Simulation summary

[PBE0@PBE] Mg3S2Se (R3): calculated band gap = 4.79 eV
[GGA-PBE] Fe2S2SeTe (#6), 1 + 1 superlattice (remark: doubtful: the gap is so narrow that the bands may be inverted): hole mass (harmonic mean over directions) = 0.688 m_e
[GGA-PBEsol] wurtzite MgSe (#186): formation energy = -1.22 eV/atom [lab value: MgSe (phase not stated): formation enthalpy -65.2 kcal/mol (298 K)]
[r²SCAN] ordered Mg2Si0.5Ge0.5 (#129), 2 + 2 superlattice: volume = 21.2 Å³/atom
[GGA-PBEsol] La2PbSn5 (Pmmm) (remark: doubtful): density of states within about 0.4 eV of the Fermi level = 0.562 states/eV per atom
[EAM (force field)] Fe2Pt4CuNi (P4/mmm), 1 + 1 superlattice (remark: not the ground state): elastic constant C44 = 85.88 GPa, Poisson's ratio (Hill average) = 0.378, longitudinal speed of sound in a polycrystal = 4.128 km/s, transverse speed of sound in a polycrystal = 1.827 km/s, elastic Debye temperature = 262.6 K
[optB88-vdW] GePtSiTi (#4), 2 + 2 superlattice (remark: doubtful: differences from other cells or methods may come from unequal k-meshes, smearings or other settings): density of states within about 0.4 eV of the Fermi level = 0.469 states/eV per atom
[GGA-PBEsol] NbRu4TaTi2 (#123), 1 + 1 superlattice: density = 10.88 g/cm³, mean distance to the nearest neighbour = 2.648 Å, lattice constant a = 3.060 Å, lattice constant c = 12.62 Å, mean distance from Nb to its 14 nearest neighbours = 2.897 Å, mean distance from Ta to its 14 nearest neighbours = 2.867 Å
[PET-OMat-S+D3(BJ) (machine-learned potential)] 3R-WSe2 (R3m): volume = 20.0 Å³/atom [lab value: WSe2 (P63/mmc): volume 20.15 Å³/atom (diffraction)]
[GGA-PBEsol] N6NbTi2WZr2 (#156), 1 + 1 superlattice: density of states within about 0.4 eV of the Fermi level = 0.430 states/eV per atom
[r²SCAN] InGaSeS (Pm), 3 + 3 superlattice (remark: doubtful: the k-points may have missed a band edge, or a crossing of bands): electron effective mass = 0.30 m_e
[HSE03] HfZrCr2C2N2 (P3m1), 1 + 1 superlattice (remark: not the ground state): calculated band gap = 0.00 eV